Lattice constant a, by material and method

palmierite-type Sr3V2O8
- calculated, DFT-r2SCAN: 5.609 Å
- calculated, DFT-HSE06: 5.643 Å
- calculated, PBE+U: 5.723 Å
- calculated, DFT-PBEsol: 5.582 Å
- expt.: 5.622 Å (trigonal R-3m, 300 K, powder XRD)
- expt.: 5.621 Å (diffraction)
- expt.: 5.619 Å (powder, 295 K, combined X-ray and neutron Rietveld refinement)

tetragonal Sr2CoWO6
- calculated, DFT-r2SCAN: 5.51 Å
- calculated, DFT (LDA): 5.466 Å
- expt.: 5.583 Å (295 K, synchrotron X-ray and neutron powder diffraction)
- expt.: 5.582 Å (powder XRD)

CuRh2O4 (I41/amd)
- calculated, DFT-r2SCAN: 6.016 Å
- expt.: 6.177 Å (tetragonally distorted spinel, 300 K, neutron powder diffraction)
- expt.: 6.173 Å (tetragonally distorted spinel, 300 K, powder X-ray diffraction)
- expt.: 6.176 Å (295 K, diffraction)

scheelite-type PrAsO4
- calculated, DFT-PBEsol: 5.121 Å
- expt.: 5.126 Å (X-ray diffraction)

Mn2CoSb (F-43m)
- calculated, DFT-PBEsol: 5.899 Å
- expt.: 5.904 Å (polycrystal, powder XRD)

β′-AgZn
- calculated, DFT (LDA): 3.08 Å
- calculated, DFT-PBEsol: 3.118 Å
- calculated, DFT-PBE: 3.184 Å
- calculated, DFT-r2SCAN: 3.142 Å
- expt.: 3.162 Å (CsCl type (B2))

Co3Sn2S2 (R-3m)
- calculated, DFT-r2SCAN: 5.361 Å
- calculated, PBE0: 5.451 Å
- calculated, DFT (LDA): 5.242 Å
- calculated, DFT-PBEsol: 5.291 Å
- calculated, DFT-PBE: 5.387 Å
- expt.: 5.367 Å (powder XRD)
- expt.: 5.369 Å (rhombohedral, 298 K)
- expt.: 5.368 Å (shandite, single crystal, hexagonal setting, diffraction)
- expt.: 5.364 Å (298 K, neutron powder diffraction)

rock-salt ThS
- calculated, DFT-PBE: 5.716 Å
- calculated, DFT-PBEsol: 5.654 Å
- calculated, PBE0: 5.688 Å
- calculated, DFT-HSE06: 5.686 Å
- calculated, DFT-r2SCAN: 5.724 Å
- expt.: 5.68 Å (rock-salt)
- expt.: 5.685 Å (NaCl type, 298 K)

Ti4GaC3 (P63/mmc)
- calculated, DFT-r2SCAN: 3.083 Å
- expt.: 3.06 Å (MAX phase)
- expt.: 3.069 Å (single crystal, single-crystal X-ray diffraction)

SiO2 (I-42d)
- calculated, DFT-r2SCAN: 4.946 Å
- calculated, DFT (LDA): 4.928 Å
- expt.: 5.07 Å (β-cristobalite)

triple perovskite Ba3CoTa2O9
- calculated, DFT-PBEsol: 5.723 Å
- calculated, DFT-r2SCAN: 5.769 Å
- expt.: 5.775 Å (hexagonal (trigonal) triple perovskite, 300 K, powder XRD)

Ca3Hg2 (P4/mbm)
- calculated, DFT-PBE: 8.546 Å
- calculated, DFT-PBEsol: 8.367 Å
- expt.: 8.476 Å (U3Si2 type)